Simulation summary

GGA-PBE predicts that NiAs-type TeTi (P6_3/mmc) has an average volume per atom of 21.2 Å^3/atom. In experiments on it, the volume is 20.34 Å³/atom (diffraction).
MACE-MPA-0 (machine-learned potential) gives orthorhombic As3BGa2 (Imm2) (biaxial ε∥ = -3%, (010) plane) an average volume per atom of 19.5 Å^3/atom.
GGA-PBEsol gives tetragonal O6SnSrTi2 (P4/mmm) an average volume per atom of 11.9 Å^3/atom.
GGA-PBEsol gives hexagonal Ru3Si2Th (P6/mmm) (biaxial ε∥ = +3%, (11-20) plane) an average volume per atom of 16.6 Å^3/atom.
r²SCAN predicts that Ga3AlP4 (Pmm2) has an average volume per atom of 20.3 Å^3/atom.
MACE-MPA-0 (machine-learned potential) gives simple cubic Sb (external pressure of 0.5 GPa) an average volume per atom of 29.6 Å^3/atom. Experimentally, Sb (Pm-3m) at ambient pressure has a volume of 31.55 Å³/atom (diffraction).
Stillinger-Weber (force field) gives tetragonal Cd2SSe (P-4m2) an average volume per atom of 26.2 Å^3/atom.
rigid-ion Morse (force field) predicts that tetragonal O6SnSr2Ti (I4/m) (-1.6% axial strain in the [001] direction) (remark: doubtful) has an average volume per atom of 12.7 Å^3/atom.
GGA-PBEsol predicts that cristobalite-type BPO4 (I-4) has an average volume per atom of 10.7 Å^3/atom. When BPO4 (I-4) is measured, the volume is 10.38 Å³/atom (diffraction).
SevenNet-0 (machine-learned potential) gives pyrite CoS2 an average volume per atom of 13.9 Å^3/atom. In experiments on it, the volume is 14.16 Å³/atom (295 K, diffraction).
PET-OMAD-S (machine-learned potential) predicts that BaPtGe (P213) has an average volume per atom of 25.5 Å^3/atom. Measurements on it find a volume of 25.59 Å³/atom (diffraction).
PBE+U predicts that tetragonal F10Fe3Na (I-42m) has an average volume per atom of 10.7 Å^3/atom.